First-principles data

According to PBEsol, Ga3AlSbAs3 (Pmm2, No. 25) has a volume of 24.2 Å³/atom.
At the PBEsol level, Ca3Ti2O7 (I4/mmm) shows a volume of 11.9 Å³/atom.
According to PBEsol, AlInN2 (aluminum indium nitride) (Pmn21, No. 31) has a volume of 12.7 Å³/atom.
At the SCAN+rVV10 level, AgCd2InO4 (silver cadmium indium oxide) (I-42m, No. 121) shows a volume of 16.2 Å³/atom.
At the optPBE-vdW level, BaLaHf2O6 (P4/mmm) shows a volume of 14.5 Å³/atom.
At the HSE06 level, Ga5P4Sb (R3m, No. 160) shows a volume of 22.0 Å³/atom.
At the PBEsol level, IrPt2 (C2/m) shows a volume of 14.7 Å³/atom.
At the MS1 level, NbIr4 intermetallic (I4/m, No. 87) shows a volume of 14.5 Å³/atom.
According to rVV10, CO2 (P42/mnm, No. 136) (at p = 4 GPa) has a volume of 11.4 Å³/atom. Measurements on CO2 (Pa-3) at ambient pressure find a volume of 14.82 Å³/atom (150 K, diffraction).
According to PBEsol, TaAu4 intermetallic (I4/m, No. 87) has a volume of 16.9 Å³/atom.
At the PET-OMat-S (machine-learned potential) level, GeSi2 (Imma, No. 74) (at p = 4 GPa) shows a volume of 20.4 Å³/atom.
At the B3LYP level, KLi2P (potassium lithium phosphide) (R3m, No. 160) shows a volume of 24.0 Å³/atom.
According to HSE06, BaCaZn2Ge2 (barium calcium zinc germanide) (P-3m1, No. 164) has a volume of 24.7 Å³/atom.
According to BEEF-vdW, ReRh2 intermetallic (Cmcm, No. 63) ((010) biaxial strain, ε = +2%) has a volume of 14.7 Å³/atom.
At the r²SCAN+SOC level, In2Al5P4As3 (R3m) shows a volume of 22.9 Å³/atom.
At the r2SCAN level, zinc-blende InN ((110) biaxial strain, ε = -1.5%) shows a volume of 15.3 Å³/atom. When unstrained InN (P63mc) is measured, the volume is 15.39 Å³/atom (diffraction).